compound	space group	case	theory	remark	highest-frequency Γ mode without LO–TO splitting [cm⁻¹]	experiment
AlMgCu6	Fm-3m	in the Pt6MgAl lattice	PET-OMat-S (machine-learned potential)	without LO-TO splitting	238	-
ordered PbSi1.5Ge2.5	R3m	-	r2SCAN	without LO-TO splitting	387	-
PdRuSc2	P4/mmm	-	SevenNet-0 (machine-learned potential)	without LO-TO splitting	253	-
Mo3Rh2Ni	P-6m2	-	MACE-MPA-0 (machine-learned potential)	without LO-TO splitting	193	-
Cd3SnSe4	I-42m	-	optPBE-vdW	without LO-TO splitting	164	-
Pt2Pd3Mg	P-3m1	-	PBEsol	without LO-TO splitting	276	-
PdCu4Bi	F-43m	-	r2SCAN	without LO-TO splitting	293	-
AgCu2AuSn2	I4mm	+5.4% shear strain between [110] and [001]	r2SCAN	without LO-TO splitting	174	-
orthorhombic stannous sulfide	Pnma	under biaxial strain of -2.4% in the (010) plane	PET-OMat-S (machine-learned potential)	without LO-TO splitting	278	-
InRh2Ti	P4/mmm	-	PBEsol	without LO-TO splitting	271	-
ZnPb2I6	P-31m	-	r2SCAN+D3(BJ)	without LO-TO splitting	126	-
hafnium germanate (HfGeO4)	P-421m	-	PBEsol	without LO-TO splitting	803	-
TiMoSiGe3	C2	-	HSE06	without LO-TO splitting	373	-
3R-silver indium oxide	-	[1-100] axis strained by +2.4%, remaining dimensions unchanged	PET-OMat-S (machine-learned potential)	without LO-TO splitting	547	unstrained AgInO2 (3-layer polytype, R-3m): highest zone-centre phonon 614 cm⁻¹ (powder, Raman)
GaAgGeSe4	I-4	-	PET-OMat-S (machine-learned potential)	without LO-TO splitting	258	-
ZnGa2GeO6	R3	-	HISS+SOC	without LO-TO splitting	751	-
Sc2Co	I4/mcm	-	HSE06	without LO-TO splitting	259	-
HgNa2SiS4	I-42m	-	PET-OMat-S (machine-learned potential)	without LO-TO splitting	504	-
Ga2InSc6S3	C2/m	-	PBEsol	without LO-TO splitting	377	-
Cd2YbSb2	P-3m1	-	MACE-MPA-0 (machine-learned potential)	without LO-TO splitting	133	-
Hf2BiKO6	P4mm	-	SOGGA11	without LO-TO splitting	749	-
Na2GeN2	I4/mmm	under biaxial strain of -1.5% in the (100) plane	CHGNet 0.3.0 (machine-learned potential)	without LO-TO splitting	879	-
Mn2CaP2	P21/m	-	r2SCAN	doubtful; without LO-TO splitting	328	-
Cu3Au-type Pt3V	-	-	MACE-MPA-0 (machine-learned potential)	without LO-TO splitting	177	-